First-principles data

Ba3ZrTi2O9 in Amm2, +0.5% biaxial strain in the (001) plane / HSE06 / theoretical direct gap Eg,dir 3.669 eV
Cd5ZnS3Te3 in Cm / HSE06 / E_f -0.65 eV/atom
AlAg3Co4 in No. 8, spin-polarized, FM / optB88-vdW / average DOS within approximately ±0.2 eV of the Fermi level 1.012 states/eV per atom / near-EF spin polarization -62.49 % / largest local spin magnetic moment μ_spin 1.605 μ_B
PdP2F12 in No. 2, using the PdAs2F12 cell parameters / r2SCAN+rVV10 / average nearest-neighbor distance 1.653 Å / mean distance d_avg of the 6 nearest atoms from the P site 1.640 Å
C4H9Cl2F3O3PSeSb in P21/c / optB88-vdW / theoretical direct gap Eg,dir 3.328 eV
PbRuLa3 in No. 221 / PET-OMAD-S (machine-learned potential) (remark: without LO-TO splitting) / maximum zone-center phonon frequency (no LO-TO splitting) 100 cm⁻¹
Al5Ag3 in No. 47, using the Ag3Sn5 cell parameters / vdW-DF3-opt2 / average DOS within approximately ±0.2 eV of the Fermi level 0.453 states/eV per atom
HfTe in No. 129, +3.6% equibiaxial strain in (001), other strain components zero / LDA / average DOS within approximately ±0.2 eV of the Fermi level 0.570 states/eV per atom / E_strained − E_unstrained 45.71 meV/atom / mean in-plane normal stress in the tension-positive convention 8.231 GPa
Sn2NbSe2Te4 in No. 156 / LDA / theoretical band gap Eg 0.00 eV
In3Sc4N7 in No. 139, +1% (001) biaxial strain / PET-MAD-S 1.6 (machine-learned potential) / E_strained − E_unstrained 2.452 meV/atom / mean in-plane normal stress in the tension-positive convention 3.226 GPa
Cu2NiTi in No. 129 / MACE-MPA-0 (machine-learned potential) / C44 57.59 GPa / νH 0.380
Bi2Te3 in No. 109 / r²SCAN (remark: doubtful: it relaxed to a cell whose proportions differ from the given one's by over 8%) / cell volume per atom 41.9 Å^3/atom; vs measured: Bi2Te3 (R-3m): volume = 33.87 Å³/atom (diffraction)
Co5Si in No. 65, spin-polarized, FM / AM05 / magnetic moment per atom 0.87 μB/atom
Bi2MgO6 in No. 113 / r²SCAN (remark: doubtful) / theoretical band gap Eg 0.00 eV; vs measured: Bi2MgO6 (P42/mnm): band gap = 1.8 eV (approximate, n-type conducting)
WGeSi2O8 in No. 143 / r2SCAN+rVV10 / theoretical band gap Eg 0.00 eV
GaAl7As8 in Pmm2 / r²SCAN (remark: doubtful) / electron band mass 0.34 m_0